PET-OMat-S (machine-learned potential) gives monoclinic OsCoSb₄ [P2/m, No. 10] an energy of formation of -0.07 eV/atom. HSEsol gives cubic TiPtSi (110) [F-43m, No. 216] (8.3 Å thick film) a calculated band gap of 0.53 eV. GGA-PBE predicts that monoclinic KAg₃Se₂ [C2/m, No. 12] has a lattice constant a of 16.70 Å, a lattice constant b of 4.423 Å, a lattice constant c of 8.948 Å, a density of 5.788 g/cm³, a mean distance to the nearest neighbour of 2.770 Å and a β of the conventional cell of 115.3 °. Experiment gives it a = 16.61, b = 4.384, c = 8.759 Å (crystal structure determination, on the paper's own axes). r²SCAN+rVV10 predicts that a sheet of 6H-CdI2 [P-3m1] (1 layer) has an ionization energy of 6.61 eV. revPBE+D3(BJ) gives P substituting for Se (2-fold site) in Ba3SrH6N2Se12 [P-6] (1 in 12) (remark: doubtful: it includes the strain energy of another functional's geometry) a substitution energy of 0.75 eV. GGA-PBEsol predicts that orthorhombic zinc silicon nitride (010) (12.5 Å thick film) has a mean distance to the nearest neighbour of 1.786 Å, a distance between the film's outermost nuclei of 11.37 Å and a shortest distance between two atoms of 1.652 Å. PET-OMat-S (machine-learned potential) gives an ultrathin sheet of rhombohedral Ga₂TeSe [R3m, No. 160] (1 monolayer) (remark: doubtful: it includes the strain energy of another functional's geometry) an energy of formation of -0.45 eV/atom. GGA-PBE predicts that the (100) surface of HfTa4C5 [C2/m] (18.3 Å film) has a density of states within about 0.2 eV of the Fermi level of 0.319 states/eV per atom. EAM (force field) predicts that a (11-20) slab of hexagonal titanium monoaluminide (TiAl) [P-6m2, No. 187] (5.7 Å thick film) has a surface energy of 1.26 J/m2. GGA-PBEsol gives the (001) surface of rock-salt AgCl [Fm-3m] (16.9 Å film) an electron affinity of 4.37 eV. Experiment gives AgCl (Fm-3m) an electron affinity of 3 eV. GGA-PBEsol predicts that hexagonal KMgAs (11-20) [P6₃mc, No. 186] (8.9 Å thick film) has a mean distance to the nearest neighbour of 2.802 Å, a distance between the film's outermost nuclei of 9.184 Å and a shortest distance between two atoms of 2.544 Å. TPSS predicts that an ultrathin sheet of orthorhombic boron nitride (BN) [Fmm2, No. 42] (5 ML) has a calculated band gap of 4.46 eV. Experimentally, BN (hexagonal, P63/mmc) has a band gap of 5.9 eV (monolayer, 298 K, approximate value). GGA-PBE predicts that the (100) surface of TaRe [Cmmm] (6.3 Å film) (remark: doubtful: it includes the strain energy of another functional's geometry) has a surface energy of 3.41 J/m2. PBE+D3(BJ) gives neutral interstitial Al in rhombohedral InAlO₃ [R3m, No. 160] (35-atom supercell, referenced to the pure elements) (remark: doubtful: it includes the strain energy of another functional's geometry) a defect formation energy of 2.63 eV. r²SCAN gives the (0001) surface of MoRu3 [P63/mmc] (8.6 Å film) a density of states within about 0.2 eV of the Fermi level of 0.948 states/eV per atom. HSE06@PBE predicts that orthorhombic SnSiO₄ (010) [Cmmm, No. 65] (6.5 Å thick film) has a calculated smallest direct gap of 3.227 eV. HSE06@PBE gives trigonal InAlPAs (11-20) [P3m1, No. 156] (4.1 Å thick film) an ionization energy of 6.01 eV. DFT-LDA gives the neutral Se vacancy (site 3 of 4) in hexagonal WMo₃Se₈ [P-6m2, No. 187] (36-atom supercell, referenced to the pure elements) (remark: doubtful: it includes the strain energy of another functional's geometry) a defect formation energy of 3.11 eV. AM05 predicts that a slab cut parallel to the (11-20) plane of titanium monosulphide (TiS) (thickness ≈ 11 Å) has a work function of 3.53 eV. PBE+D3(BJ) predicts that an ultrathin sheet of rhombohedral cadmium dichloride (CdCl₂) [R-3m, No. 166] (1 monolayer) has a cleavage energy of 0.19 J/m2. DFT-LDA predicts that trigonal In₃GaSe₄ [P3m1, No. 156] (with -2% equibiaxial strain applied parallel to (0001)) has a calculated widest gap near the Fermi level of 0.479 eV and a calculated gap between filled and empty levels of 0.479 eV. GGA-PBEsol gives tetragonal Sc₃In₂N₅ (110) [I4/mmm, No. 139] (9.1 Å thick film) an ionization energy of 4.20 eV. GGA-PBE predicts that monoclinic KAgSb₂S₄ [C2, No. 5] has a hole mass (harmonic mean over directions) of 0.569 m_e. DFT-LDA gives TaNbWSe5S [Cm] (remark: doubtful: the average over energy may be far from the value at the Fermi level itself, and can even change the other way) a density of states within about 0.4 eV of the Fermi level of 0.398 states/eV per atom. GGA-PBE predicts that tetragonal TiCuAl₄ (100) [P4/nmm, No. 129] (8.0 Å thick film) has a mean distance to the nearest neighbour of 2.527 Å, a distance between the film's outermost nuclei of 6.455 Å and a shortest distance between two atoms of 2.445 Å. GGA-PBEsol gives the neutral Ge vacancy (site 1 of 3) in monoclinic Ge₃Si₃N₈ [Pm, No. 6] (28 atoms per supercell) a calculated widest gap near the Fermi level of 2.465 eV and a calculated gap between filled and empty levels of 0.000 eV. GGA-PBE gives orthorhombic In₂Al₅Ga [Fmmm, No. 69] an energy of formation of 0.12 eV/atom. DFT-LDA predicts that an ultrathin sheet of monoclinic SnGeSe₂ [P2₁/m, No. 11] (2 ML) has a hole mass (harmonic mean over directions) of 0.233 m_e. DFT-LDA predicts that monoclinic RbNaH₂O₂ [Pm, No. 6] has a volume of 14.2 Å³/atom. DFT-LDA gives ZnCd2WN4 [Pc] a hole mass (harmonic mean over directions) of 1.292 m_e. r²SCAN+SOC predicts that trigonal TaMoCN (11-20) [P3m1, No. 156] (5.9 Å thick film) has a density of states within about 0.2 eV of the Fermi level of 0.379 states/eV per atom. GGA-PBE gives the (100) surface of Pt2GeSi [Pmn21] (5.5 Å film) a surface energy of 1.23 J/m2.